Compound; Symmetry; Case; Method; Remark; Result; measured
WMoGe4; Cmmm; -; r2SCAN+SOC; -; electronic density of states near the Fermi level (within about 0.2 eV) 0.185 states/eV per atom; -
CaCu2Al2; I4/mmm; Ge substituting for Al, 1 in 10; MVS; -; electronic density of states near the Fermi level (within about 0.4 eV) 0.410 states/eV per atom; -
In2Al3PAs4; R3m; neutral As vacancy (next to 4 In), 40-atom cell, from the pure elements; r2SCAN+D3(BJ); doubtful; E_form 2.5 eV; -
rocksalt HfN; Fm-3m; -; DFT-PBEsol; -; "VRH Poisson's ratio 0.256; vL (polycrystal) 6.017 km s⁻¹; S-wave velocity of the polycrystalline material 3.445 km s⁻¹; Debye temperature from elastic constants 506.3 K"; Poisson's ratio 0.28 (sound velocity), Debye temperature 291 K (NaCl type, 298 K, diffraction, X-ray Debye-Waller factors)
Pt4Ni5; -; (100) film, about 8 Å thick ({110} on the underlying cubic axes), with Fe for the outermost Ni; DFT-PBEsol; -; "electronic density of states near the Fermi level (within about 0.2 eV) 1.139 states/eV per atom; spin polarization near EF -45.04 %; largest atomic spin magnetic moment 3.083 Bohr magnetons"; -
lanthanum aluminum sulfide (LaAlS3); R-3c; -; hybrid DFT (HSE06); doubtful: the cell is unstable against strain in DFT; "elastic stiffness c11 105.5 GPa; elastic stiffness c12 120.8 GPa; elastic stiffness c13 54.51 GPa; elastic stiffness c33 130.6 GPa; elastic stiffness c44 -36.72 GPa"; -
intermetallic FeIr5; Cm; (010) facet, 6.8 Å film; HSE12s; -; calculated electronic band gap 0.0 eV; -
CHf2Tl MAX phase; -; substitutional tin impurity at the thallium site, 1 in 8; DFT (r2SCAN); -; substitutional energy -0.6 eV; -
lanthanum molybdenum oxide (LaMoO4); C2/c; (010) facet, 17.2 Å film; hybrid DFT (HSE06); -; conduction band minimum below the vacuum level 3.0 eV; -
intermetallic Zn4Al; R-3m; -; MACE-MPA-0 (machine-learned potential); without LO-TO splitting; highest phonon wavenumber at q = 0 (without LO–TO splitting) 224 cm^-1; -
SnPt2SSe5; P3m1; neutral Pt vacancy (next to 3 S and 3 Se), 36-atom cell, from the pure elements; MACE-MPA-0+D3(BJ) (machine-learned potential); -; E_form 3.2 eV; -
rubidium silver gold hydride (Rb2AgAuH6); I4/mmm; (100) facet, 8.7 Å film; DFT (LDA); -; ionization potential 5.0 eV; -
strontium sulfide (SrS3); Aea2; (100) facet, 10.1 Å film; hybrid DFT (HSE06); -; conduction band minimum below the vacuum level 3.0 eV; -
Li2BaSrBi2; P-3m1; -; DFT-PBEsol; -; bulk modulus B 31 GPa; -
BrLi10N3; P-6m2; neutral lithium-site vacancy (12-fold site), 28-atom cell, from the pure elements; hybrid DFT (HSE06); -; E_form 2.8 eV; -
Nb3WSeTe7; Cm; -; rev-vdW-DF2; -; electronic density of states near the Fermi level (within about 0.4 eV) 0.639 states/eV per atom; -
Hf3ZnGa3; C2/m; (100) surface, 9.5 Å film; hybrid DFT (HSE06); -; electronic density of states near the Fermi level (within about 0.2 eV) 0.436 states/eV per atom; -
yttrium scandium indium nitride (Y3Sc2In2N7); R3m; substitutional lanthanum impurity at the yttrium site (site 1 of 3), 1 in 9; HSE12s; -; "calculated max. energy gap near EF 1.923 eV; calculated highest occupied to lowest unoccupied eigenvalue gap 1.923 eV"; -
intermetallic HfAu5Zn4; P4/mmm; -; HSE12; -; calculated electronic band gap 0.0 eV; -
mercury zinc sulfide (HgZn5S6); P3m1; substitutional chlorine impurity at the sulfur site (site 5 of 6), 1 in 24; BEEF-vdW; doubtful: it includes the strain energy of another functional's geometry; substitutional energy 0.8 eV; -
GeLi2O4Zn; Pmn21; -; rigid-ion Morse (force field); -; minimum optical phonon frequency ω_min at the Γ point (imaginary modes negative) 101.7 cm^-1; -
Hf2Zr3S7Se3; Cm; sheet, 2 layers; rVV10; -; reciprocal of the direction-averaged inverse hole effective mass 0.230 m₀; -
W2Pt4Ni3; C2/m; -; DFT-PBEsol; -; Debye temperature from elastic constants 366.5 K; -
beta-Bi2O11Ti4; -; substitutional germanium impurity at the bismuth site, 1 in 6; DFT (r2SCAN); -; "lattice parameter a 14.78 angstrom; unit cell dimension b 3.758 angstrom; cell length c 10.20 angstrom; doped-site bond distance d_avg, averaged over the 5 nearest neighbours 2.247 angstrom; change in cell volume per atom 0.185 %"; -